Q: What does HSE06 hybrid DFT give for ScAgIn (Pm)?
A: The volume per atom is 21.1 Å³/atom.

Task: estimate the PET-MAD-S 1.6 (machine-learned potential) result for Au2In2S3Se (C2).
Answer: enthalpy of formation -0.45 eV per atom

Q: What does HISS give for HgZnTe2 (I-42d) (under 1.5 GPa)?
A: The calculated band gap is 1.48 eV.

Q: What does SevenNet-l3i5 (machine-learned potential) give for LaLiOSe (P4/nmm)?
A: The lowest zone-center optical phonon frequency (negative if imaginary) is 61.02 1/cm.

Task: estimate the r2SCAN meta-GGA result for ZrNbCr4 (F-43m).
Answer: enthalpy of formation 0.15 eV per atom

Q: What does PET-OMAD-S (machine-learned potential) give for MgYScIn (F-43m)?
A: The volume per atom is 23.7 Å³/atom.

Q: What does optB88-vdW give for TiSe2 (P63mc) (+1.6% biaxial strain in the (0001) plane, other dimensions held)?
A: The density of states within about 0.2 eV of the Fermi energy is 0.326 states/eV per atom, the energy difference ΔE with respect to the unstrained lattice is 4.783 meV atom⁻¹ and the average in-plane stress (tensile positive) is 2.117 GPa.

Q: What does HSE06 hybrid DFT give for YRuSi (P4/nmm)?
A: The K0 is 111 GPa.

Task: estimate the DFT (PBEsol) result for BaIrNiCu (R3m).
Answer: ρ × λ (directional average) 23.17 10⁻¹⁶ Ω m², ab-plane ρ × λ 16.48 10⁻¹⁶ Ω m², ρλ figure of merit for c-axis transport 123.1 10⁻¹⁶ Ω m² and VRH Poisson's ratio 0.336

Q: What does HSE06 hybrid DFT give for TiAgB (Cmcm)?
A: The density of states within about 0.2 eV of the Fermi energy is 0.309 states/eV per atom.

Task: estimate the HSE06 hybrid DFT result for Zr2Ta2SiGe (Imma) ((001) plane strained biaxially by +2%).
Answer: lowest zone-center optical phonon frequency (negative if imaginary) 65.72 1/cm

Task: estimate the DFT (PBEsol) result for ScPdSn (P63mc) (remark: doubtful).
Answer: density of states within about 0.2 eV of the Fermi energy 0.758 states/eV per atom

Task: estimate the r2SCAN meta-GGA result for zincblende CdTe (F-43m) (uniaxially strained by +1.5% along [110]).
Answer: mass per unit volume 5.627 g/cc, average nearest-neighbour interatomic distance 2.841 Å, shortest Cd nearest-neighbour distance 2.841 Å, largest Cd–ligand distance in the first coordination shell 2.848 Å and average transverse strain -0.511 %
Experimentally, unstrained CdTe (zincblende, F-43m) has a density of 5.87 g/cm³.

Task: estimate the WC result for Ta3NbSb4O4 (P1).
Answer: volume per atom 17.6 Å³/atom

Q: What does DFT (PBEsol) give for CdPt5Sb (P4/mmm)?
A: The elastic stiffness c33 is 262.8 GPa, the elastic stiffness c44 is 76.14 GPa, the VRH Poisson's ratio is 0.355, the longitudinal sound velocity vl (polycrystalline) is 4.135 km s⁻¹, the aggregate shear-wave velocity VS is 1.961 km s⁻¹ and the Debye temperature derived from elastic moduli is 254.8 K.

Q: What does revTPSS give for TiAl2 (P6_3/mmc)?
A: The volume per atom is 15.7 Å³/atom.
When TiAl2 (Cmmm) is measured, the volume is 16.09 Å³/atom (diffraction).

Task: estimate the HSE06 hybrid DFT result for Cs2Li4Br5Cl (I-42m) (under 0.5 GPa).
Answer: volume per atom 28.7 Å³/atom

Task: estimate the r2SCAN meta-GGA result for InGaTe (P3m1) (uniaxially strained by -1% along [0001]) (remark: without LO-TO splitting).
Answer: highest phonon wavenumber at q = 0 (without LO–TO splitting) 134 1/cm

Task: estimate the r2SCAN meta-GGA result for Hg3Zn2Te5 (I-4m2).
Answer: a-axis lattice constant 4.509 Å, lattice constant c 32.04 Å, mass per unit volume 6.986 g/cc, average nearest-neighbour interatomic distance 2.736 Å, shortest Te nearest-neighbour distance 2.674 Å and largest Te–ligand distance in the first coordination shell 2.833 Å

Task: estimate the AM05 result for InMnGaF6 (P312) ((0001) plane strained biaxially by -1.5%).
Answer: magnetic moment per atom 0.56 μB per atom

Task: estimate the PBEsol+DMFT result for Ta4Cr (R-3m).
Answer: calculated band gap 0.00 eV

Q: What does DFT-LDA give for Ni2Te (Cmcm) ((010) plane strained biaxially by +1%)?
A: The volume per atom is 16.5 Å³/atom.

Task: estimate the optB86b-vdW result for Nb2Ni3RhAl6 (I4mm) (under 10 GPa).
Answer: density of states within about 0.4 eV of the Fermi energy 0.453 states/eV per atom

Q: What does HSE06 hybrid DFT give for CaWO4 (P2/c) (+1.6% biaxial strain in the (100) plane, other dimensions held)?
A: The calculated smallest direct gap is 5.048 eV.

Q: What does SOGGA11 give for Sr2AuP (Fm-3m)?
A: The lowest zone-center optical phonon frequency (negative if imaginary) is 64.18 1/cm and the birefringence (ne − no) is 0.000.

Task: estimate the DFT (PBEsol) result for Sc3ZnAl2 (P4/mmm).
Answer: volume per atom 18.5 Å³/atom

Task: estimate the DFT (PBEsol) result for Ti2RhPtGa2 (P-6m2).
Answer: enthalpy of formation -0.81 eV per atom

Task: estimate the DFT (PBEsol) result for B20 MnSi (P2_13) ((001) plane strained biaxially by +0.75%).
Answer: calculated band gap 0.00 eV
In the lab, unstrained MnSi (P213) shows a band gap of 0 eV (a metal, no gap).

Task: estimate the DFT (PBEsol) result for Cu2HgSiSe4 (I-42m) (remark: doubtful).
Answer: lattice thermal conductivity κL along c at 300 K 1.647 W m⁻¹ K⁻¹

Q: What does vdW-DF-C09 give for Ba2Sr2ZnCd (Amm2)?
A: The enthalpy of formation is -0.14 eV per atom.

Task: estimate the HSE06 hybrid DFT result for rocksalt YN (Fm-3m) (+1.5% (001) biaxial strain, out-of-plane dimension fixed).
Answer: calculated smallest direct gap 1.588 eV, energy difference ΔE with respect to the unstrained lattice 8.235 meV atom⁻¹ and average in-plane stress (tensile positive) 5.793 GPa
Experiment gives unstrained YN (Fm-3m) a smallest direct gap of 1.45 eV (powder, optical absorption edge).

Q: What does r2SCAN meta-GGA give for LaPdGaAl (R3m)?
A: The volume per atom is 21.8 Å³/atom.